DFT results

When ScMgAu2 (space group P4/mmm) is calculated with r2SCAN+SOC, the ΔHf is -0.78 eV per atom.

We ran LDA on ScW (space group P4/nmm, tetragonal) and found that its volume is 18.5 Å^3/atom.

When Bi2Se3 (space group P21/m) is calculated with PBEsol, the density ρ is 7.121 g/cm^3, the average distance from each atom to its closest neighbor is 2.865 Å, the lattice constant a is 7.219 Å, the length of lattice vector b is 4.111 Å, the unit-cell parameter c is 10.43 Å and the angle β between the conventional lattice vectors a and c is 99.45 °. Experimentally, Bi2Se3 (R-3m) has a density of 7500 kg/m³.

When MnCuP4 (space group P2/m) is calculated with AM05, the density of states within about 0.2 eV of the Fermi energy is 0.371 states/eV per atom.

We ran r2SCAN+rVV10 on Ir4S3OCl4 (space group P3m1, trigonal) (remark: without LO-TO splitting) and found that its highest phonon wavenumber at q = 0 (without LO–TO splitting) is 508 cm^-1.

We ran r2SCAN+D3(BJ) on ScIn3Se4Te2 (space group Cm, monoclinic) (remark: without LO-TO splitting) and found that its highest phonon wavenumber at q = 0 (without LO–TO splitting) is 250 cm^-1.

When InAl4As4Sb (space group R3m, rhombohedral) is calculated with HSE06, the calculated Eg (direct) is 1.354 eV.

When AuAlSe2 (space group I-42d, tetragonal) is calculated with N12, the volume is 23.9 Å^3/atom.

When Ti2Ta2Cr (space group P-1, triclinic) is calculated with PBEsol, the density of states within about 0.4 eV of the Fermi energy is 1.286 states/eV per atom and the maximum zone-centre vibrational frequency of the computational cell is 254.7 cm^-1.

When CsICl2 (space group P63/mmc, hexagonal) is calculated with PBEsol, the static relative permittivity is 5.5.

We ran MS-PBEl on TiPdGe (space group P-62m, hexagonal) and found that its volume is 15.5 Å^3/atom. In experiments on TiPdGe (P-62m), the volume is 15.52 Å³/atom (293 K, diffraction).

We ran LDA on Cs3K2AgSb2 (space group R-3m, rhombohedral) (-3% biaxial strain in the (0001) plane) and found that its energy relative to the unstrained structure is 11.00 meV atom⁻¹ and its mean in-plane stress (negative in compression) is -1.623 GPa.